First-principles data

| Crystal | Space group | Functional | Remark | Highest zone-center phonon frequency [cm-1] | measured |
|---|---|---|---|---|---|
| Ta2WMo2 | C2/m | EAM (force field) | without LO-TO splitting | 241 | - |
| HfZrCO | R3m, #160 | MACE-MPA-0 (machine-learned potential) | without LO-TO splitting | 499 | - |
| NiCuAl$_{3}$ intermetallic | P3m1, #156 | PET-OMat-S (machine-learned potential) | without LO-TO splitting | 373 | - |
| ordered Ga$_{0.6}$Al$_{0.4}$As$_{0.8}$Sb$_{0.2}$ | Imm2, #44 | PET-OMAD-S (machine-learned potential) | without LO-TO splitting | 367 | - |
| Bi$_{2}$Te$_{2}$S | R$\bar{3}$m, #166 | PET-OMAD-S+D3(BJ) (machine-learned potential) | without LO-TO splitting | 205 | - |
| Zn5S2SeTe2 | Imm2 | Stillinger-Weber (force field) | without LO-TO splitting | 437 | - |
| ScAlO3 | R3c | SevenNet-0 (machine-learned potential) | without LO-TO splitting | 693 | - |
| SiCO$_{4}$ | Cc, #9 | MACE-MPA-0 (machine-learned potential) | without LO-TO splitting | 1194 | - |
| Al$_{2}$CTe | R3m, #160 | PBE | without LO-TO splitting | 673 | - |
| W$_{2}$MoSi$_{6}$ (tungsten molybdenum silicide) | C222, #21 | SevenNet-l3i5 (machine-learned potential) | without LO-TO splitting | 350 | - |
| ZrTiSi2 | Pmc21 | PBEsol | without LO-TO splitting | 437 | - |
| Mo$_{6}$C$_{5}$ (molybdenum carbide) | C2/m, #12 | PBEsol | without LO-TO splitting | 768 | - |
| ScNb2VB4 | Amm2 | MACE-MPA-0 (machine-learned potential) | without LO-TO splitting | 736 | - |
| ZrNb$_{2}$ intermetallic | Fmmm, #69 | PET-OMAD-S (machine-learned potential) | without LO-TO splitting | 184 | - |
| CaAg2P2 | I4/mmm | SevenNet-l3i5 (machine-learned potential) | without LO-TO splitting | 367 | - |
| MgSb$_{2}$ (magnesium antimonide) | P2$_{1}$/m, #11 | PBEsol | without LO-TO splitting | 251 | - |
| ScInGaN$_{3}$ (scandium indium gallium nitride) | P2$_{1}$/m, #11 | PBE | without LO-TO splitting | 614 | - |
| MgZn2S2Se | I-4m2 | PBE | without LO-TO splitting | 351 | - |
| ordered ZrSi$_{0.5}$Ge$_{0.5}$ | Pmn2$_{1}$, #31 | PBEsol | without LO-TO splitting | 353 | - |
| PbSn$_{4}$SeTe$_{4}$ | I4mm, #107 | PET-MAD-S 1.6 (machine-learned potential) | without LO-TO splitting | 127 | - |
| MgSiO$_{3}$ | R3c, #161 | rigid-ion Morse (force field) | without LO-TO splitting | 950 | MgSiO3 (R-3): highest zone-centre phonon 802 cm⁻¹ (powder, 293 K, Raman spectroscopy) |
| Sb4Se3Te3 | C2/m | PBE | without LO-TO splitting | 183 | - |
| PtNiCu2 | Cm | PET-OMat-S (machine-learned potential) | without LO-TO splitting | 252 | - |
| Si$_{5}$CGe$_{4}$ | R3m, #160 | PBEsol | without LO-TO splitting | 625 | - |